Crystal, Symmetry, Case, Theory, Remark, Result, measured
BaSrTiSnO6, "F-43m, no. 216", constrained to the BaSrZrSnO6 lattice, PBEsol, doubtful, direction-averaged hole mass m_h (harmonic mean) 1.126 m_0, -
AlTaN2O, C2/m, -, MACE-MPA-0 (machine-learned potential), -, heat of formation -1.48 eV per atom, -
ordered In0.5Ga0.5N, "P3m1, no. 156", shear strain of +3.6% between the [0001] and [1-100] directions, HSE06@PBE, -, calculated minimum vertical band gap 1.317 eV, "In0.5Ga0.5N (alloy, wurtzite, P63mc): band gap = 1.75 eV (film, 295 K, optical absorption)"
Co3PtSi4, R3, -, PBEsol, -, heat of formation -0.61 eV per atom, -
ordered Ge0.125Si0.875, "Amm2, no. 38", "(100) plane strained biaxially by +1%, remaining dimensions unchanged", rSCAN, -, average electron effective mass 0.32 m_0, -
ordered In0.5Al0.5N, "P3m1, no. 156", (0001) in-plane biaxial strain of -0.5%, PBEsol, without LO-TO splitting, highest-frequency Γ mode without LO–TO splitting 712 cm-1, -
ordered Mg0.5Zn0.5O, "P3m1, no. 156", (0001) in-plane biaxial strain of -2.25%, PBEsol, -, calculated E_gap 1.70 eV, "Mg0.5Zn0.5O (alloy, P63mc): band gap = 4.5 eV (film)"
Hf3NbO8, "Pm-3m, no. 221", "(001) plane strained biaxially by +3%, remaining dimensions unchanged", r²SCAN, -, avg. NN distance r_NN 2.216 Å; d_min(Hf–first shell) 2.216 Å; distance from hafnium to the furthest atom in its first coordination sphere 2.220 Å, -
SnSi3C4, Amm2, +1.6% uniaxial strain along [100], PBEsol, -, lattice parameter a 3.251 Å; cell length b 6.421 Å; length of lattice vector c 9.016 Å; volumetric mass density 4.430 g/cc; avg. NN distance r_NN 1.918 Å; d_min(Sn–first shell) 2.080 Å, -
Cu2SSe, P3m1, -, SevenNet-0 (machine-learned potential), -, cell volume per atom 18.4 A^3/atom, -
Na2H2SbCl, "Pm, no. 6", -, PBEsol+D3, -, calculated E_gap 0.40 eV, -
ScGa3N4, Pm-3m, -, PBE, without LO-TO splitting, highest-frequency Γ mode without LO–TO splitting 560 cm-1, -